Simulation summary

Compound	Symmetry	Case	Theory	Remark	Result	lab value
GaAlAs2	P3m1	-	PET-OMat-S (machine-learned potential)	-	min. optical phonon freq. at Γ (imag. as negative) 62.69 cm^-1	-
zinc-blende GaAs	F-43m	-	GW (G0W0@PBEsol)	-	calculated minimum direct band gap 1.178 eV	band gap = 1.4 eV (300 K)
ordered AlP0.5Sb0.5	No. 123	-	WC	-	DOS near EF (about ±0.2 eV) 0.477 states/eV per atom	-
Cu3NbS4	P-43m	on the lattice of Cu3VS4	r²SCAN	-	calculated band-gap energy 1.81 eV	-
TiTa2C3	No. 164	under uniaxial strain of +3% in the [0001] direction	PBE	-	DOS near EF (about ±0.2 eV) 0.317 states/eV per atom	-
ordered Cd0.5Zn0.5Te	No. 156	-	PBEsol	-	E − E(P-4m2) 11.97 meV per atom	-
MoPt2-type Ni2V	-	under uniaxial strain of -2% in the [010] direction	MACE-MPA-0 (machine-learned potential)	-	strain energy 1.540 meV per atom; σ (uniaxial, tension positive) -1.997 GPa	-
ordered Sn0.5Ge0.5S	-	isolated sheet	rev-vdW-DF2	-	ionization potential (IP) 5.02 eV	-
Ga3Sc2YN6	No. 5	biaxially strained by +0.5% in the (010) plane	PBEsol	-	mean atomic volume 11.0 Å3/atom	-
Zr2Hf3S5Te5	No. 156	biaxially strained by +1.5% in the (0001) plane	PBE+D3(BJ)	doubtful	DOS near EF (about ±0.4 eV) 0.232 states/eV per atom	-
Nd2CuO4-type PdLa2O4	-	2 GPa	PET-OMat-S (machine-learned potential)	-	mean atomic volume 14.9 Å3/atom	PdLa2O4 (I4/mmm) at ambient pressure: volume = 14.82 Å³/atom (diffraction)
α-quartz SiO2	-	-	HSE06@PBE	-	calculated band-gap energy 7.53 eV	band gap = 9.0 eV (quartz, approximate)
cubic double perovskite NbYBa2O6	-	biaxially strained by +2% in the (111) plane	PBEsol	-	mean atomic volume 15.2 Å3/atom	unstrained NbYBa2O6 (Fm-3m): volume = 14.99 Å³/atom (diffraction)
Sn2Si2CGe3	No. 160	-	PBEsol	-	DOS near EF (about ±0.2 eV) 0.090 states/eV per atom	-
NbN	Fm-3m	on the lattice of ZrN	optB88-vdW	-	bulk modulus B0 179 GPa	unstrained NbN (Fm-3m): bulk modulus = 292 GPa (single crystal, from measured single-crystal elastic constants)
RuMo	P4/mmm	-	PBE	-	crystal density 11.07 g/cm^3; mean NN distance 2.743 angstrom; a-axis length 2.778 angstrom; cell length c 3.831 angstrom; ⟨dNN⟩ (Ru site, 8-fold coordination) 2.743 angstrom	-